{"formula": "Sr3Ga3TaSi2O14", "sg": "P321", "case": "temperature: 300", "xc": "HSE06", "lattice thermal cond. κ_latt ∥ c (T = 300 K, HSE06, Boltzmann eq.) [W/mK]": 2.01}
{"formula": "NiSi3P4", "sg": "No. 121", "case": "temperature: 300", "xc": "HSE06", "lattice thermal cond. κ_latt ∥ c (T = 300 K, HSE06, Boltzmann eq.) [W/mK]": 43.03, "measured": "thermal conductivity 10 W/(m K) (polycrystal, 300 K, PPMS thermal transport option)"}